{"formula": "AlBi3O6", "sg": "#146", "case": "Pb replacing Bi (Pb(Bi)) (site 3 of 3), 1 in 9", "xc": "LDA", "remark": "doubtful: it includes the strain energy of another functional's geometry", "substitutional energy [eV]": 0.9}
{"formula": "Ta2CN", "sg": "P3m1", "case": "neutral C vacancy, 36-atom cell", "xc": "r2SCAN", "average nearest-neighbor outward relaxation at the defect site [angstrom]": -0.222, "maximum host-atom displacement Δr_max [angstrom]": 0.544}
{"formula": "NaNbO2", "sg": "#194", "xc": "PBE", "theoretical minimum direct band gap [eV]": 1.619}
{"formula": "Al2O3 (alumina)", "sg": "#160", "case": "(11-20)-oriented surface, 4.5 Å film", "experiment": "Al2O3 (phase not stated): mean surface energy = 0.905 J/m² (polycrystal)", "xc": "PBEsol", "γ_surf [J/m²]": 1.6}
{"formula": "hcp rhenium", "case": "substitutional W atom (W(Re)), 1 in 36", "xc": "r2SCAN", "remark": "doubtful: it includes the strain energy of another functional's geometry", "substitutional energy [eV]": 0.6}
{"formula": "Al5Cu4Ni", "sg": "#8", "xc": "MACE-MPA-0 (machine-learned potential)", "formation enthalpy [eV/atom]": -0.3}
{"formula": "WTe2", "case": "neutral Te-on-W antisite in a sheet, 36-atom cell", "xc": "HSE06", "theoretical energy of the lowest unoccupied state relative to the highest occupied state [eV]": 0.466}
{"formula": "Al2As3GaIn3P3", "sg": "#157", "xc": "PBE+D3(BJ)", "formation enthalpy [eV/atom]": -0.3}
{"formula": "FeNi", "sg": "P-6m2", "case": "(11-20) surface, 6.3 Å film", "xc": "vdW-DF-C09", "work function φ [eV]": 4.1}
{"formula": "CV2", "sg": "#60", "case": "(010)-oriented surface, 8.5 Å film", "xc": "PBEsol", "γ_surf [J/m²]": 3.7}
{"formula": "AsBaFe2P", "sg": "#107", "xc": "SevenNet-l3i5 (machine-learned potential)", "minimum optical phonon frequency ω_min at the Γ point (imaginary modes negative) [1/cm]": 79.04}
{"formula": "Bi2Sb4Te9", "sg": "#12", "case": "2D form, 2 layers", "xc": "PBE+D3(BJ)", "E_vac − E_CBM [eV]": 4.3}
{"formula": "As2CdRbY", "sg": "#36", "case": "(010)-oriented surface, 7.5 Å film", "xc": "PBEsol", "theoretical energy band gap [eV]": 0.5}
{"formula": "Pb3Si2C3", "case": "sheet", "xc": "PBEsol", "remark": "doubtful", "work function φ [eV]": 4.2}
{"formula": "ILiOPb", "sg": "#12", "xc": "PBEsol", "hole conductivity effective mass (directional harmonic mean) [m0]": 2.737}
{"formula": "tungstenite (tungsten disulfide)", "sg": "#194", "case": "2D form, 4 layers", "experiment": "WS2 (R3m): electron affinity = 3.62 eV (film, 1 layer, inverse photoemission with UPS)", "xc": "r2SCAN+rVV10", "E_vac − E_CBM [eV]": 4.1}
{"formula": "ordered Zn0.5Cd0.5Te", "sg": "#122", "case": "(110)-oriented surface, 4.5 Å film", "xc": "PBEsol", "ionization potential [eV]": 5.4}
{"formula": "CdHgSTe", "sg": "#25", "case": "P replacing Te (P(Te)), 25% P", "xc": "revPBE", "theoretical energy of the lowest unoccupied state relative to the highest occupied state [eV]": 0.000}
{"formula": "HfO8Si3", "sg": "#12", "case": "neutral antisite Hf on the Si sublattice (Hf(Si)) (site 1 of 2), 24-atom cell", "xc": "PBEsol", "average nearest-neighbor outward relaxation at the defect site [angstrom]": 0.172, "maximum host-atom displacement Δr_max [angstrom]": 0.431}
{"formula": "Co2MnNi", "sg": "#25", "case": "(110)-oriented surface, 4.1 Å film", "xc": "PBE", "N(E) within ~0.2 eV of EF [states/eV per atom]": 1.234, "degree of spin polarisation around EF [%]": -62.53, "largest atomic spin magnetic moment [μ_B]": 3.496}
{"formula": "alpha-cristobalite SiO2", "sg": "P41212", "case": "(001) surface, 10.6 Å film", "experiment": "SiO2 (phase not stated): electron affinity = 0.9 eV", "xc": "HSE06@PBE", "E_vac − E_CBM [eV]": 4.1}
{"formula": "BClCu4N2", "sg": "#123", "case": "neutral B-site vacancy (V(B)), 32-atom cell, from the pure elements", "xc": "WC", "remark": "doubtful: it includes the strain energy of another functional's geometry", "formation energy [eV]": 1.2}
{"formula": "In3Y", "case": "(111)-oriented film, about 10 Å thick, with Tl for the outermost In", "xc": "WC", "remark": "doubtful", "N(E) within ~0.2 eV of EF [states/eV per atom]": 0.540}
{"formula": "Cr2N5Ti2Zr", "sg": "#160", "case": "C replacing N (C(N)) (next to 3 Ti and 3 Zr), 20% C", "xc": "PBE", "N(E) within ~0.4 eV of EF [states/eV per atom]": 0.375, "degree of spin polarisation around EF [%]": 18.10, "net spin magnetic moment per cell [μ_B]": 4.934, "largest atomic spin magnetic moment [μ_B]": 2.465}
{"formula": "AgO2Rh", "sg": "#194", "case": "(10-10)-oriented surface, 5.3 Å film", "xc": "PBEsol", "ionization potential [eV]": 4.8}
{"formula": "Ge2Si5", "sg": "#8", "xc": "PBE", "lattice parameter a [angstrom]": 6.790, "b-axis lattice constant [angstrom]": 3.920, "c lattice constant [angstrom]": 22.51}
{"formula": "AlGa5Se6", "case": "neutral Ga vacancy (site 3 of 3) in a sheet, 36-atom cell", "xc": "HSE06@PBE", "theoretical max. energy gap near EF [eV]": 2.057, "theoretical energy of the lowest unoccupied state relative to the highest occupied state [eV]": 0.317, "net spin magnetic moment per cell [μ_B]": 1.001, "largest atomic spin magnetic moment [μ_B]": 0.151}
{"formula": "Si7C", "sg": "P-43m", "case": "neutral Cu interstitial, 32-atom cell", "xc": "r2SCAN", "N(E) within ~0.4 eV of EF [states/eV per atom]": 0.126}
{"formula": "Zn2SnSiN4", "sg": "Pc", "xc": "PBE", "average distance from Sn to its 4 nearest neighbors [angstrom]": 2.078}
{"formula": "GeN8Si3Sn2", "sg": "#6", "xc": "PET-OMAD-S (machine-learned potential)", "atomic volume [A^3/atom]": 13}
{"formula": "LiMgH3", "sg": "R3c", "case": "neutral Li-on-Mg antisite, 70-atom cell, from the pure elements", "xc": "PBE", "formation energy [eV]": 2.3}
{"formula": "HfTiSi2", "sg": "Pmc21", "xc": "SevenNet-l3i5 (machine-learned potential)", "atomic volume [A^3/atom]": 16}